How well do first-principles methods describe Fe2TiO5 (C2/c)?

Volume: calculated: HSE06 10.37 Å³/atom; PBE+U 10.76 Å³/atom; r2SCAN+U 10.49 Å³/atom; r2SCAN 10.36 Å³/atom | measured: 10.43 Å³/atom (diffraction)
Density: calculated: PBE+U 4.62 g/cm³; r2SCAN 4.8 g/cm³; r2SCAN+U 4.74 g/cm³; HSE06 4.79 g/cm³ | measured: 4.81 g/cm³ (monoclinic, V3O5 type, single crystal, directly measured density, not X-ray)